AcCs<sub>2</sub>F<sub>5</sub> (space group Pnma, orthorhombic) by an estimate of Ce³⁺'s light (PBEsol ΔSCF and a learned potential's force constants) → predicted Stokes shift ΔS of the Ce³⁺ activator 0.22 eV, estimated bandwidth of each component of the Ce³⁺ emission doublet at room temperature 188 meV
LiZnN (space group F-43m) by r²SCAN → formation enthalpy -0.39 eV atom⁻¹ [lab value: formation enthalpy = -137 kJ/mol (powder, high-temperature oxide melt drop solution calorimetry)]
GeMgNa<sub>2</sub>O<sub>4</sub>(110) (space group C222<sub>1</sub>, orthorhombic) by r²SCAN → r2SCAN molecular adsorption energy of H<sub>2</sub> -0.10 eV
FIrO<sub>39</sub>Sn<sub>15</sub>Ti<sub>4</sub> (space group P1, triclinic) by r²SCANh → volume 11.6 A^3/atom
O<sub>12</sub>Sb<sub>5</sub>Y<sub>3</sub> (space group I-43m, cubic) by r²SCAN → modulus of rigidity 47 GPa, Young's modulus 116 GPa
BaCu<sub>4</sub>La<sub>3</sub>O<sub>12</sub> (space group Im-3, cubic) by r²SCAN (remark: the crystal is unstable) → reaction energy for O<sub>2</sub> evolution -1.44 eV per molecule
Ba<sub>3</sub>Ir<sub>7</sub>O<sub>18</sub> (space group R-3m, rhombohedral) by r²SCAN → crystallographic density D<sub>x</sub> 7.89 g/cc, energy of cohesion 5.18 eV atom⁻¹, total density of states (TDOS) at E<sub>F</sub> 0.319 per eV per atom
Ba2SiTe2S2 (space group P21/m) by r²SCAN+rVV10 → formation enthalpy -1.63 eV atom⁻¹